First-principles data

ZrP$_5$ [Cmcm, orthorhombic]
functional: PBE+D3(BJ)
remark: without LO-TO splitting
top zone-centre optical mode: 503 cm⁻¹

NiInSn$_2$ [P$\bar{6}$m2, hexagonal]
functional: DFT-PBEsol
remark: doubtful
density of states within about 0.2 eV of the Fermi energy: 0.607 states/eV per atom

CoCuAl2 [P4/mmm], at 8 GPa
functional: DFT-PBE
remark: doubtful
Fermi velocity averaged over the Fermi surface: 5.606 10⁵ m/s

ordered Ga$_{0.75}$Al$_{0.25}$As [P3m1, trigonal]
functional: DFT-PBEsol
CBM effective mass: 0.05 mₑ

In$_4$NAs$_3$ [Pmm2, orthorhombic], +2% biaxial strain in the (010) plane
functional: DFT (LDA)
remark: doubtful
E$_{strain}$: 7.177 meV/atom

fluorite MgF$_2$
functional: PET-OMAD-S (machine-learned potential)
average volume per atom: 10 Å³/atom
lab value: MgF2 (P42/mnm): volume = 10.73 Å³/atom (diffraction)

Hf2VO6 [P-3m1]
functional: DFT-PBE
density of states within about 0.2 eV of the Fermi energy: 0.325 states/eV per atom
spin polarization near E$_F$: 100 %
maximum site-projected spin moment: 1.061 μ_B

K2PtI6 [Fm-3m]
functional: DFT-r2SCAN
remark: doubtful
harmonic average of the effective mass of holes over crystal directions: 0.812 mₑ

K$_2$Au$_2$Zr$_2$PN$_3$ [Fmm2, orthorhombic]
functional: DFT-PBE
average volume per atom: 25 Å³/atom

Pb$_2$SnTiO$_6$ [P4mm, tetragonal]
functional: SevenNet-l3i5 (machine-learned potential)
remark: doubtful: the cell is unstable against strain in DFT
isotropic shear modulus μ (Hill approximation): 47.32 GPa
E$_{VRH}$: 122.2 GPa
stiffness matrix element C11: 235.4 GPa
stiffness matrix element C12: 71.12 GPa
stiffness matrix element C13: 73.72 GPa
stiffness matrix element C33: 86.27 GPa

Be$_{12}$Co [I4/mmm, tetragonal], -1.5% biaxial strain in the (001) plane
functional: DFT-PBEsol
unit-cell edge length a: 7.021 Å
c-axis length: 4.081 Å
crystallographic density D$_x$: 2.759 g/cc
mean nearest-neighbour distance: 2.100 Å
d$_{min}$(Be–first shell): 2.040 Å
distance from beryllium to the furthest atom in its first coordination sphere: 2.561 Å
lab value: unstrained Be12Co (I4/mmm): density = 2.493 g/cm³ (X-ray density); unstrained Be12Co (ThMn12 type, I4/mmm): a = 7.237, c = 4.249 Å

kesterite-type Cu$_2$ZnSnSe$_4$, +2% biaxial strain in the (001) plane
functional: DFT-PBE
average volume per atom: 24 Å³/atom
lab value: unstrained Cu2ZnSnSe4 (I-42m): volume = 22.93 Å³/atom (diffraction)

PtCuSn$_2$ [P$\bar{3}$m1, trigonal], +1.6% biaxial strain in the (0001) plane, other dimensions held
functional: DFT-PBEsol
remark: doubtful
E$_{strain}$: 6.711 meV/atom

zinc-blende InAs [F-43m]
functional: PBE+D3
average volume per atom: 29 Å³/atom
lab value: volume = 27.79 Å³/atom (diffraction)

Zr$_2$WVSe$_8$, 2D sheet
functional: DFT-PBEsol
remark: doubtful: the average over energy may be far from the value at the Fermi level itself, and can even change the other way
density of states within about 0.2 eV of the Fermi energy: 0.598 states/eV per atom

InGaTe2, sheet
functional: PBE+D3(BJ)
remark: doubtful
valence band maximum below the vacuum level: 5.3 eV

NaAg$_4$Br$_5$ [C2/m, monoclinic], +2.4% biaxial strain in the (001) plane, other dimensions held
functional: DFT-PBE
CBM effective mass: 0.23 mₑ

ZrPbPBr, sheet, +2.4% biaxial strain in its plane
functional: DFT-PBE
density of states within about 0.2 eV of the Fermi energy: 0.440 states/eV per atom
E$_{strain}$: 8.701 meV/atom
average in-plane stress σ$_{2D}$ (+ tensile, − compressive): 1.900 N/m

rhombohedral LaAlO$_3$ [R$\bar{3}$c, rhombohedral]
functional: GW (G0W0@PBE)
theoretical VBM–CBM gap: 5.8 eV
lab value: band gap = 5.6 eV (perovskite)

L12 Ni3Fe [Pm-3m]
functional: DFT (LDA)
density of states within about 0.2 eV of the Fermi energy: 0.817 states/eV per atom
Fermi velocity averaged over the Fermi surface: 2.682 10⁵ m/s
spin polarization near E$_F$: -60.23 %
maximum site-projected spin moment: 2.753 μ_B
lab value: ordered moment = 2.97 μB (Cu3Au type, for Fe, ordered, neutron diffraction)

BiScSb$_2$Te$_6$ [R3m, rhombohedral]
functional: DFT (LDA)
theoretical direct band gap: 0.412 eV

Sn4S2TeSe [Pm], at 1.5 GPa
functional: DFT-PBEsol
theoretical direct band gap: 0.596 eV

InGaN2 [P3m1]
functional: HSE06@PBE
theoretical VBM–CBM gap: 1.3 eV
lab value: In0.5Ga0.5N (alloy, wurtzite, P63mc): band gap = 1.75 eV (film, 295 K, optical absorption)

sulvanite-type Cu$_3$TaSe$_4$, +0.8% uniaxial strain along [111]
functional: LDA+U
theoretical direct band gap: 2.136 eV